Calculated properties

With PBE, we obtain for L12 ZnPt₃ (remark: without LO-TO splitting) a highest optical phonon frequency at Γ of 185 cm-1.

Calculations on AgAu (P4/mmm) with PBEsol (remark: without LO-TO splitting) yield a highest optical phonon frequency at Γ of 166 cm-1.

Calculations on Si₂GeSn (P4̄m2) ((001) in-plane biaxial strain of +2%, no out-of-plane cell relaxation) with revPBE (remark: without LO-TO splitting) yield a highest optical phonon frequency at Γ of 344 cm-1.

With r2SCAN, we obtain for In₃NPAs (Imm2) (remark: without LO-TO splitting) a highest optical phonon frequency at Γ of 409 cm-1.

With PET-OMat-S (machine-learned potential), we obtain for CuPt-ordered In2AsSb (R3m) (remark: without LO-TO splitting) a highest optical phonon frequency at Γ of 191 cm-1.

With PBE, we obtain for CoB (Cmcm) (+2.4% uniaxial strain along [100], other dimensions held) (remark: without LO-TO splitting) a highest optical phonon frequency at Γ of 680 cm-1.

Calculations on HgMgLi₂ (Fm3̄m) with PET-MAD-S 1.6 (machine-learned potential) (remark: without LO-TO splitting) yield a highest optical phonon frequency at Γ of 354 cm-1.

With MACE-MPA-0+D3(BJ) (machine-learned potential), we obtain for GaInLu₂O₆ (P6̄m2) (remark: without LO-TO splitting) a highest optical phonon frequency at Γ of 678 cm-1.

Calculations on TaPb₂LaO₆ (C2/m) with MACE-MPA-0 (machine-learned potential) (remark: without LO-TO splitting) yield a highest optical phonon frequency at Γ of 714 cm-1.

Calculations on GeSi3 (P3m1) with PET-OMat-S (machine-learned potential) (remark: without LO-TO splitting) yield a highest optical phonon frequency at Γ of 483 cm-1. Experiment gives Si0.75Ge0.25 (diamond-type random alloy, Fd-3m) a highest zone-centre phonon of 502 cm⁻¹ (film, 300 K, Raman scattering).

With PET-OMat-S (machine-learned potential), we obtain for SiGe9 (Imm2) (remark: without LO-TO splitting) a highest optical phonon frequency at Γ of 371 cm-1.

With PET-OMat-S (machine-learned potential), we obtain for a 2D form of H₂CdO₂ (biaxially strained in plane by +1%) (remark: without LO-TO splitting) a highest optical phonon frequency at Γ of 3783 cm-1.

With Stillinger-Weber (force field), we obtain for a 2D form of WSSe (biaxially strained in plane by +0.8%) (remark: without LO-TO splitting) a highest optical phonon frequency at Γ of 483 cm-1.

Calculations on rutile RuO₂ (at a pressure of 3 GPa) with WC (remark: without LO-TO splitting) yield a highest optical phonon frequency at Γ of 742 cm-1. Measurements on RuO2 (rutile, P42/mnm) at ambient pressure find a highest zone-centre phonon of 716 cm⁻¹ (single crystal, B2g, highest of Raman-active modes only, Raman scattering).

Calculations on B₂NP (Cmm2) (at a pressure of 1.5 GPa) with PBE+D3(BJ) (remark: without LO-TO splitting) yield a highest optical phonon frequency at Γ of 1251 cm-1.

Calculations on Ni₄Pt₂PdCo (Pmmm) with EAM (force field) (remark: without LO-TO splitting) yield a highest optical phonon frequency at Γ of 273 cm-1.

Calculations on rhombohedral Sb (R-3m) with PET-OMat-S (machine-learned potential) (remark: without LO-TO splitting) yield a highest optical phonon frequency at Γ of 149 cm-1. In the lab, it shows a highest zone-centre phonon of 149.2 cm⁻¹ (rhombohedral beta-phase (grey arsenic type), Raman spectroscopy).

Calculations on Mn3Co6In2Sb (P-3m1) with PET-OMat-S (machine-learned potential) (remark: without LO-TO splitting) yield a highest optical phonon frequency at Γ of 245 cm-1.

With PBEsol, we obtain for AlGaZnSe₄ (I4̄) (at a pressure of 1 GPa) (remark: without LO-TO splitting) a highest optical phonon frequency at Γ of 373 cm-1.

With PBEsol, we obtain for Ga₂NP (P3m1) (remark: without LO-TO splitting) a highest optical phonon frequency at Γ of 562 cm-1.

Calculations on B3 AlP ((110)-plane biaxial strain: -1.2%) with GFN1-xTB (tight binding) (remark: without LO-TO splitting) yield a highest optical phonon frequency at Γ of 385 cm-1. Experiment gives unstrained AlP (zincblende, F-43m) a zone-centre TO phonon of 54.5 meV.

With PBEsol, we obtain for FeMgO₂ (R3̄m) (remark: without LO-TO splitting) a highest optical phonon frequency at Γ of 541 cm-1.

With PET-MAD-S 1.6+D3(BJ) (machine-learned potential), we obtain for Al₂Cu₂S₃Se (C2) (remark: without LO-TO splitting) a highest optical phonon frequency at Γ of 435 cm-1.

With PBEsol, we obtain for Mg3ZnO4 (Cmmm) (-3% biaxial strain in the (001) plane) (remark: without LO-TO splitting) a highest optical phonon frequency at Γ of 591 cm-1.

With MACE-MPA-0 (machine-learned potential), we obtain for NbTaTe₈ (P422) (remark: without LO-TO splitting) a highest optical phonon frequency at Γ of 189 cm-1.

With PET-OMat-S (machine-learned potential), we obtain for Nb3VWC5 (R3m) (remark: without LO-TO splitting) a highest optical phonon frequency at Γ of 647 cm-1.

Calculations on InScY₂N₄ (I4/mmm) ((110)-plane biaxial strain: +2%) with PBEsol (remark: without LO-TO splitting) yield a highest optical phonon frequency at Γ of 468 cm-1.

Calculations on ferroelectric NbLiO₃ (R3c) ((0001)-plane biaxial strain: +3%) with PET-MAD-S 1.6 (machine-learned potential) (remark: without LO-TO splitting) yield a highest optical phonon frequency at Γ of 852 cm-1. In experiments on unstrained NbLiO3 (R-3), the highest zone-centre phonon is 738 cm⁻¹ (powder, Raman scattering).

With LDA, we obtain for CsCl-type ScMg (remark: without LO-TO splitting) a highest optical phonon frequency at Γ of 278 cm-1.

Calculations on Mg₂SiGeO₆ (R3) ((0001) in-plane biaxial strain of +1.5%, no out-of-plane cell relaxation) with LDA (remark: without LO-TO splitting) yield a highest optical phonon frequency at Γ of 721 cm-1.

With PBE, we obtain for AlGaN₂ (P3m1) (in the InAlN₂ lattice) (remark: without LO-TO splitting) a highest optical phonon frequency at Γ of 549 cm-1.

With r2SCAN, we obtain for hcp Ag (P6₃/mmc) ((0001) in-plane biaxial strain of -3.6%, no out-of-plane cell relaxation) (remark: without LO-TO splitting) a highest optical phonon frequency at Γ of 187 cm-1.